First-principles data

Formula	Symmetry	System	Functional	Remark	Result	measured
BBaLiO3	C2/m	-	SevenNet-0 (machine-learned potential)	-	volume 12.8 Å³/atom	BBaLiO3 (P21/c): volume = 12.03 Å³/atom (diffraction)
Ta2V2WCr intermetallic	P4mm	-	LDA (VWN)	-	density of states within about 0.2 eV of the Fermi level 1.135 states/eV per atom	-
CaNi2Zn2	I4/mmm	-	AM05	-	volume 15.9 Å³/atom	-
CdS2SeSn2	P3m1	at the lattice parameters of Pb2CdS2Se	N12	-	theoretical band gap 0.61 eV	-
ZrTiCu2Si4 (zirconium titanium copper silicide)	P4mm	-	DFT (PBEsol)	-	density of states within about 0.2 eV of the Fermi level 0.451 states/eV per atom; shear modulus (Hill average) 95.78 GPa; Young's modulus (Hill average) 235.2 GPa; elastic constant C11 249.0 GPa; elastic constant C12 109.7 GPa; elastic constant C13 95.25 GPa	-
Mg4HgZnTe6 (magnesium mercury zinc telluride)	P3m1	-	SevenNet-l3i5 (machine-learned potential)	without LO-TO splitting	highest zone-center phonon frequency 226 cm-1	-
BaLaNO	R3m	+1.5% biaxial strain in the (10-10) plane, other dimensions held	r2SCAN meta-GGA	without LO-TO splitting	highest zone-center phonon frequency 438 cm-1	-
Ga2TeSSe	Cc	-	r2SCAN meta-GGA	-	hole mass (harmonic mean over directions) 0.503 m_e; highest zone-centre vibration of the computed cell 353.4 cm⁻¹	-